DFT results

## SiO2 in P6222, +3% biaxial strain in the (0001) plane
HSE06@PBE results
calculated smallest direct gap: 7.585 eV
observed: unstrained SiO2 (P42/mnm): optical gap = 8.75 eV (single crystal, 290 K, optical absorption threshold)

## Cu2TiZr in Pmma, #51
PBE results
calculated band gap: 0.00 eV